Sc₂TiSiO₇ (Cm, #8) | rigid-ion Morse (force field) (remark: without LO-TO splitting) | highest-frequency Γ mode without LO–TO splitting: 1001 cm⁻¹
Cd₂HgS₃ (P3m1, #156), Cu_{Hg}, site fraction 1/4 | DFT-HSE06 (remark: doubtful) | total magnetic moment per cell: 0.000 Bohr magnetons | largest single-site spin moment (m_max): 0.000 Bohr magnetons
marcasite-type FeSe2 (Pnnm), neutral Se-on-Fe antisite, 24-atom cell | DFT-PBEsol (remark: doubtful: the moment doesn't fit the electron count, so bands are partly filled on this k-mesh) | total magnetic moment per cell: 1.852 Bohr magnetons | largest single-site spin moment (m_max): 0.367 Bohr magnetons
Sn₂S₃Se (P3m1, #156), As_{S} (site 3 of 3), site fraction 1/12 | PBE+D3(BJ) | cell parameter a: 3.748 Å | cell length c: 11.22 Å | mean distance between the dopant and its 3 nearest neighbours: 2.692 Å | atomic volume change ΔΩ/Ω0: -1.979 %
cupric oxide (CuO) (P4₂/mmc, #131), (101) surface plane, 7.7 Å thin film | DFT-PBE | avg. NN distance rNN: 1.877 Å | film thickness measured between the outermost atomic centers: 6.164 Å | minimum nearest-neighbour distance: 1.838 Å
GeSnC₂(112̄0) surface (R3m, #160), 5.1 Å thin film | DFT-PBE | work function φ: 4.39 eV
SiGeC₂ (P4̄m2, #115) | PET-OMAD-S (machine-learned potential) | SiC–GeC mixing energy (F4̄3m endmembers as reference): 14.52 meV atom⁻¹
La2B4O8BrCl (P1) | DFT-r2SCAN | LaB₂O₄Cl–LaB₂O₄Br mixing energy (P1̄ endmembers as reference): 1.287 meV atom⁻¹
Li₃AgCl₃Br(100) surface (I4mm, #107), 5.2 Å thin film | DFT-PBEsol | E_vac − E_CBM: 3.01 eV
marcasite iron disulfide (Pnnm, #58), Br_{S}, +2% biaxial strain in the (001) plane, 1/16 doping | TPSS | total magnetic moment per cell: 1.002 Bohr magnetons | largest single-site spin moment (m_max): 0.243 Bohr magnetons
PdNiGeSi (Pmn21), (100) surface, 5.2 Å film | DFT-PBEsol | avg. NN distance rNN: 2.308 Å | film thickness measured between the outermost atomic centers: 3.475 Å | minimum nearest-neighbour distance: 2.246 Å
costibite CoSbS (Pmn21), neutral S-on-Sb antisite, 24-atom cell | rev-vdW-DF2 | D(E) averaged from about 0.4 eV below to about 0.4 eV above EF: 0.334 states/eV per atom
Cu₂InAlO₄ (R3̄m, #166), neutral Liᵢ, pure-element reservoirs, 32-atom supercell | DFT-PBEsol | energy of formation: -0.01 eV
alpha-vanadium pentoxide(010) surface (Pmmn, #59), 11.6 Å thin film | PW91 | computed band gap Eg: 1.21 eV [experiment: bulk V2O5 (Pmmn): optical gap = 2.31 eV (powder, diffuse reflectance)]
B3 aluminum phosphide(110) surface, 11.6 Å thin film | DFT-r2SCAN | computed Eg^dir: 1.966 eV [experiment: bulk AlP (cubic, F-43m): smallest direct gap = 3.6 eV (4.2 K, at Γ point)]
Y₂PS (P4/mmm, #123) | SevenNet-0 (machine-learned potential) | Voigt–Reuss–Hill shear modulus: 40.33 GPa | Young's modulus E in the Hill approximation: 105.3 GPa | YS–YP mixing energy (Fm3̄m endmembers as reference): -72.69 meV atom⁻¹